Computed values

Task: estimate the PET-MAD-S 1.6 (machine-learned potential) result for ordered W$_{0.125}$Mo$_{0.875}$ [No. 10] (under biaxial strain of +2.4% in the (100) plane).
Answer: volume per atom 16.3 Å3/atom

Task: estimate the SevenNet-l3i5 (machine-learned potential) result for petedunnite (CaZnSi2O6) [C2/c].
Answer: volume per atom 11.6 Å3/atom
In the lab, CaZnSi2O6 (C2/c) shows a volume of 11.18 Å³/atom (diffraction).

Task: estimate the PBE+rVV10L+U result for MnS [R-3m].
Answer: volume per atom 17.9 Å3/atom
Measurements on MnS (F-43m) find a volume of 21.95 Å³/atom (diffraction).

Task: estimate the GGA-PBE result for ordered Ga$_{0.5}$Al$_{0.5}$As [No. 156].
Answer: volume per atom 23.6 Å3/atom

Q: What does PET-OMat-S (machine-learned potential) give for Ag$_5$In$_3$O$_4$ [No. 12]?
A: The volume per atom is 20.0 Å3/atom.

Task: estimate the DFT-LDA result for C$_3$Si$_3$Sn$_2$Zr$_2$ [No. 160].
Answer: volume per atom 15.9 Å3/atom

Task: estimate the GGA-PBE result for AlO$_6$Sm$_2$Ti [No. 123].
Answer: volume per atom 11.4 Å3/atom

Task: estimate the PET-MAD-S 1.6 (machine-learned potential) result for BrGe$_2$PZr$_2$ [No. 99].
Answer: volume per atom 19.0 Å3/atom

Task: estimate the WC result for F$_2$TeV [No. 123] (remark: not the ground state).
Answer: volume per atom 19.3 Å3/atom

Task: estimate the PBE+D3 result for CdZnSeTe [P3m1] (+1.6% uniaxial strain along [11-20]).
Answer: volume per atom 28.9 Å3/atom

Task: estimate the DFT-LDA result for ordered In$_{0.25}$Ga$_{0.75}$S [No. 156].
Answer: volume per atom 21.7 Å3/atom

Task: estimate the MACE-MPA-0 (machine-learned potential) result for WC (tungsten carbide) [No. 186].
Answer: volume per atom 12.1 Å3/atom
In experiments on WC (P-6m2), the volume is 10.38 Å³/atom (300 K, diffraction).

Q: What does PET-OMat-S (machine-learned potential) give for CHfNTi [No. 123] (under biaxial strain of +1% in the (001) plane)?
A: The volume per atom is 11.3 Å3/atom.

Q: What does GGA-PBEsol give for CoNi$_2$Si$_6$ [No. 71]?
A: The volume per atom is 12.7 Å3/atom.

Task: estimate the PET-MAD-S 1.6 (machine-learned potential) result for ordered Sn$_{0.125}$Si$_{0.375}$Ge$_{0.5}$ [No. 121].
Answer: volume per atom 23.0 Å3/atom

Q: What does MACE-MPA-0 (machine-learned potential) give for rock-salt yttrium monoselenide (under biaxial strain of -1% in the (001) plane)?
A: The volume per atom is 23.7 Å3/atom.
Measurements on unstrained YSe (Fm-3m) find a volume of 23.76 Å³/atom (diffraction).